First-principles data

GaScYN3 (space group P3m1, #156)
functional: PBEsol
theoretical direct band gap: 1.719 eV

famatinite Ga0.75Al0.25As, +0.5% biaxial strain in the (100) plane
functional: HSE06@PBE
theoretical direct band gap: 1.506 eV
experiment: Ga0.75Al0.25As (alloy, F-43m): band gap 1.81 eV (film, 300 K, direct, reflectivity)

LiNa5S6 (space group Amm2, #38)
functional: HSE06@PBE
theoretical direct band gap: 2.712 eV

SnZrPb2O6 (space group P4mm, #99), -2.25% biaxial strain in the (100) plane
functional: PBE0@PBE
theoretical direct band gap: 4.241 eV

GaCuSSe (space group Cc, #9)
functional: RPBE
theoretical direct band gap: 0.649 eV
experiment: GaCuSSe (I-42d): band gap 2.08 eV (experimental value quoted from Samanta)

GeSi2 (space group P-3m1, #164)
functional: LAK
theoretical direct band gap: 1.908 eV

InScAl2N4 (space group P3m1), +2% biaxial strain in the (10-10) plane
functional: HSE06
theoretical direct band gap: 2.436 eV

InLiPCl (space group R3m, #160)
functional: HSE06@PBE
theoretical direct band gap: 2.200 eV